r2SCAN+rVV10 predicts that SrKP [Pnma] has a crystal density of 2.78 g/cm³, an E_hull (compound itself excluded from the hull) of -53 meV per atom and an atomization energy per atom of 3.07 eV per atom. HSE06 predicts that CaIn2P2 [P63/mmc] has a computed bandgap of 1.15 eV. r2SCAN predicts that ScSr2AsO6 [Fm-3m] has an optical permittivity ε_opt of 4.03, a lowest optical phonon frequency at Γ of 15 cm^-1, a maximum zone-center phonon frequency with LO-TO splitting of 813 cm^-1 and an average frequency of the IR-active modes of 193 cm^-1. r2SCAN+D4 predicts that Ga2Se5 [I4/m] has a volume of 24.5 Å^3/atom. r2SCAN gives ZnMnCa2Sb2F2 [P-4m2] an energy separation to the next band at the valence band maximum of 0.33 eV, a minimum energy separation to the next conduction band for states near the CBM of 0.00 eV and a minimum energy spacing between the highest and second-highest valence bands near the band edge of 0.23 eV. r2SCAN+rVV10 gives Al3Ga2K2F13 [C2/m] a magnetic moment of 0.00 μ_B/atom. r2SCAN+rVV10 gives ordered CsIn0.5Ga0.5Br3 [Fm-3m] a computed smallest direct gap of 1.17 eV. r2SCAN predicts that Ni2YSb2 [P4/nmm] has an E_form of -0.60 eV per atom. PBEsol predicts that Cu2KS2 [I4/mmm] has a computed bandgap of 0.00 eV. HSE06 gives alpha-OsP4 a computed bandgap of 1.27 eV. Measurements on OsP4 (P21/c) find a band gap of 0.4 eV (r, CdP4 type, powder, 300 to 500 K, thermal gap, twice the resistivity activation energy, resistivity vs temperature). HSE06 gives Al2CsOF5 [I41md] a magnetic moment of 0.00 μ_B/atom. r2SCAN predicts that Y3Se4 [Pm-3m] has an electrical resistivity at 300 K of 31.9 μΩ-cm. r2SCAN gives Th3IrPt2Ga3 [P-62m] an E_form of -1.09 eV per atom. r2SCAN gives Li2In3 [P4/mmm] a crystal density of 5.67 g/cm³, an E_hull (compound itself excluded from the hull) of 46 meV per atom, an atomization energy per atom of 2.35 eV per atom and a density of states at the Fermi level of 0.31 per eV per atom. r2SCAN predicts that SrN2 [I4/mmm] has a volume of 15.4 Å^3/atom. r2SCAN+rVV10 gives PtNaSi [Pnma] a crystal density of 8.12 g/cm³, an E_hull (compound itself excluded from the hull) of 3 meV per atom, an atomization energy per atom of 4.61 eV per atom and a density of states at the Fermi level of 0.26 per eV per atom. r2SCAN+D4 gives Bi2O2S [Pnnm] a minimum energy spacing between the highest and second-highest valence bands near the band edge of 0.00 eV, a smallest principal effective mass of holes of 0.48 mₑ, a mh* along the heaviest direction of 26.27 mₑ and an energy separation to the next band at the valence band maximum of 0.04 eV. r2SCAN+rVV10 predicts that Zr3Sb [Pm-3n] has an E_form of -0.50 eV per atom. LDA predicts that Li2SeCl6 [P-31m] has a TDDFT absorption depth at 30.4 nm of 296.5 nm, a TDDFT absorption depth at 58.4 nm of 9.6 nm, a R(30.4 nm) from TDDFT of 0.36 %, a R(58.4 nm) from TDDFT of 11.9 % and an α⁻¹(30.4 nm)/α⁻¹(58.4 nm) of 30.8. r2SCAN+rVV10 predicts that MgCaAs2O7 [C2] has an E_form of -2.21 eV per atom. HSE06 gives AlYH6 [R-3m] a computed smallest direct gap of 3.76 eV. HSE06 gives InBiAg2Te4 [I-42m] a computed bandgap of 0.93 eV. r2SCAN+D4 predicts that NbHgO3 [P-1] has a wavenumber of the softest optical phonon of 38 cm^-1, a maximum zone-center phonon frequency with LO-TO splitting of 847 cm^-1, a total width of the hyperbolic bands of 594 cm^-1 and a wavenumber of the lowest infrared-active vibration of 38 cm^-1. r2SCAN gives AuPb2 [Pa-3] a computed bandgap of 0.00 eV. As measured, AuPb2 (I4/mcm) has a band gap of 0 eV (a metal, no gap). HSE06 predicts that GePBr7 [R3m] has a computed bandgap of 2.83 eV. r2SCAN, for one domain at 0 K gives KIO3 [R3c] an unsigned longitudinal piezoelectric modulus d in the c direction of 73.6 pC/N. PBEsol gives InPd4NaSi [P4/mmm] a crystal density of 8.79 g/cm³ and a density of states at the Fermi level of 0.23 per eV per atom. r2SCAN predicts that BaH5SB [Cm] has a magnetic moment of 0.00 μ_B/atom. r2SCAN+rVV10 gives Au7AgCu2CoO2 [P3m1] a spin polarization of the current (negative for minority spin) of 0.0 %, an rms Fermi velocity of 10.24 10⁵ m/s, a lowest Drude plasma frequency in any crystal direction of 1.13 eV, a bulk resistivity times mean free path, ρ0λ of 13.1 10⁻¹⁶ Ω m², a minimum ρλ over the transport axes of 8.9 10⁻¹⁶ Ω m² and a ρ × λ (worst-case axis) of 239.8 10⁻¹⁶ Ω m². r2SCAN+rVV10 gives SbSiTe3 [R-3] a computed bandgap of 0.72 eV. As measured, it has a band gap of 0.6 eV (powder, optical absorption edge). r2SCAN+rVV10 predicts that RhLaNaH6 [F-43m] has a crystal density of 4.67 g/cm³, an E_hull (compound itself excluded from the hull) of -5 meV per atom, an atomization energy per atom of 3.35 eV per atom and a density of states at the Fermi level of 0.16 per eV per atom. HSE06 gives Hg6(PF6)Te4F3 [P3m1] a computed bandgap of 2.92 eV.